Computed values

Crystal  Symmetry  Case  observed  Theory  Calculated minimum direct band gap [eV]
(010) Cu2HgGeS3Te surface  Cm  11.9 Å film  -  optB88-vdW  0.616
h-boron nitride  -  free-standing 2D crystal, 1 layer  BN (hexagonal layered, P63/mmc): smallest direct gap 6.36 eV (film, 300 K, photocurrent excitation spectroscopy)  DFT-HSE06  6.167
ordered BeSn0.5Si0.5P2  I-4  -  -  GW (G0W0 from r²SCAN)  1.950
Po2Bi2S  R-3m  -  -  HSE06+D3  0.232